Computed values

r²SCAN predicts that hexagonal Mn3Ge [P63/mmc] has an a of 5.452 Å, a c-axis length of 4.384 Å, a crystallographic density D$_{x}$ of 6.989 g/cc, a ⟨d$_{NN}$⟩ of 2.687 Å, a distance from manganese to the closest atom in its first coordination shell of 2.687 Å and a maximum distance from Mn to its first-shell neighbors of 2.760 Å. Measurements on it find a = 5.36, c = 4.32 Å (hexagonal DO19).

PBEsol predicts that Ta2PtPd [Cmmm] (+1.5% biaxial strain in the (001) plane) has a volume per atom of 16 Å³/atom.

TPSS predicts that CoPt$_{2}$Mo [P4/mmm] (remark: doubtful: it includes the strain energy of another functional's geometry) has a ΔE$_{f}$ of -0.2 eV per atom.

DD-r2SCANH gives ordered In$_{0.2}$Al$_{0.8}$N [I-4m2] a calculated minimum direct energy gap of 4.225 eV. In the lab, In0.2Al0.8N (alloy, P63mc) shows a band gap of 4.44 eV (film, in the basal plane, 300 K, spectroscopic ellipsometry).